- CsRb2PO4 (space group I-42m): TASK (remark: doubtful) hole mass (harmonic mean over directions) 5.057 m_e
- B2Al4N3As3 (space group P3m1): r2SCAN formation energy -0.37 eV per atom
- intermetallic Ir3Pt5 (space group P4/mmm): r2SCAN (remark: doubtful) density of states within about 0.2 eV of the Fermi level 1.553 states/eV per atom
- intermetallic CaCoNi2Ga4 (space group R-3m): MS-B86bl density of states within about 0.2 eV of the Fermi level 0.537 states/eV per atom
- RbTlSc2Te4 (space group P-6m2): GAM volume 35.6 Å³ per atom
- BaPdO3 (space group P63/mmc): HSE06 calculated smallest direct gap 3.579 eV
- NbWTe4 (niobium tungsten telluride), 2D sheet, +2% uniaxial strain in its plane, at right angles to a shortest lattice vector, other dimensions held: WC work function 5.04 eV
- intermetallic GdMnTiSn2 (space group I-4m2): PBEsol (remark: not the ground state; doubtful) volume 21.2 Å³ per atom
- YAuO2 (yttrium gold oxide) (space group P63/mmc), -0.5% biaxial strain in the (0001) plane: GLLB-SC calculated smallest direct gap 4.733 eV
- ZrSnSe2Te2 (space group P-3m1), -3% biaxial strain in the (0001) plane: r2SCAN+D3(BJ) volume 27.8 Å³ per atom
- intermetallic V11Cu (space group Immm): PET-OMat-S (machine-learned potential) lowest optical phonon at the zone centre (negative if imaginary) 132.3 cm⁻¹
- LaSn2BiO6 (lanthanum tin bismuth oxide) (space group R-3), +0.5% uniaxial strain along [11-20]: r2SCAN mean electron effective mass 0.83 electron masses
- ZnCdTe2 (zinc cadmium telluride) (space group P-4m2): PBEsol hole mass (harmonic mean over directions) 0.161 m_e, shear modulus (Hill average) 18.03 GPa, Young's modulus (Hill average) 47.81 GPa, elastic constant C11 74.03 GPa, elastic constant C12 24.32 GPa
- paraelectric BaAl2O4: PET-MAD-S 1.6 (machine-learned potential) volume 14.9 Å³ per atom [lab value: volume 14.88 Å³/atom (diffraction)]
- BaLaCuS3 (space group Cmcm): HSE06 calculated smallest direct gap 2.512 eV
- ZrV5C4 (zirconium vanadium carbide) (space group P3m1), on the lattice of ZrTi5C4: LDA calculated band gap 0.00 eV